{"formula": "monoclinic selenium (Se)", "sg": "C2/m", "xc": "HSE06+D3(BJ)", "V/N [Å3/atom]": 26.9, "lab value": "Se (P21/c): volume = 28.47 Å³/atom (173 K, diffraction)"}
{"formula": "cubic strontium metasilicate (SrSiO3)", "sg": "Pm-3m", "case": "at 15 gigapascals", "xc": "PBEsol+D3", "V/N [Å3/atom]": 9.2, "lab value": "SrSiO3 (C2/c) at ambient pressure: volume = 14.87 Å³/atom (293 K, diffraction)"}
{"formula": "tetragonal Ba2Hf2O7Sr", "sg": "I4/mmm", "xc": "DFT-HSE06", "V/N [Å3/atom]": 15.5}
{"formula": "triclinic ordered AgZnAl0.5Ga0.5Te3", "sg": "P1", "xc": "DFT-r2SCAN", "V/N [Å3/atom]": 30.0}
{"formula": "Ba4AsBiO", "sg": "I4mm", "xc": "DFT-r2SCAN", "V/N [Å3/atom]": 35.8}
{"formula": "trigonal Co2Ge2TiZn", "sg": "P-3m1", "xc": "vdW-DF2", "V/N [Å3/atom]": 14.8}
{"formula": "tetragonal AgNi2Pt3", "sg": "P4/mmm", "xc": "MS0", "remark": "doubtful", "V/N [Å3/atom]": 13.8}
{"formula": "orthorhombic Al2CuPt", "sg": "Pmmm", "xc": "DFT-PBEsol", "V/N [Å3/atom]": 13.7}
{"formula": "YRuIrGa2", "sg": "I-4m2", "xc": "PET-OMat-S (machine-learned potential)", "V/N [Å3/atom]": 18.2}
{"formula": "rhombohedral ordered Cs1.5Li1.5P", "sg": "R-3m", "xc": "PBEsol+D3", "V/N [Å3/atom]": 29.7}
{"formula": "tetragonal magnesium tungsten oxide (MgWO4)", "sg": "I41/a", "xc": "MS1", "V/N [Å3/atom]": 11.1, "lab value": "MgWO4 (P2/c): volume = 10.98 Å³/atom (diffraction)"}
{"formula": "half-Heusler HfRhAs", "sg": "F-43m", "xc": "r²SCAN+rVV10", "V/N [Å3/atom]": 18.2}
{"formula": "monoclinic Br4Cl2CsLiSn", "sg": "C2", "xc": "DFT-r2SCAN", "V/N [Å3/atom]": 36.0}
{"formula": "Ba6SiGeO2", "sg": "Imm2", "case": "at 2 GPa", "xc": "DFT (LDA)", "V/N [Å3/atom]": 27.5}
{"formula": "hexagonal AsNiV", "sg": "P-62m", "xc": "MACE-MPA-0 (machine-learned potential)", "V/N [Å3/atom]": 13.1}
{"formula": "alpha-C2SiTi3", "xc": "DFT-PBEsol", "V/N [Å3/atom]": 11.7, "lab value": "volume = 11.89 Å³/atom (diffraction)"}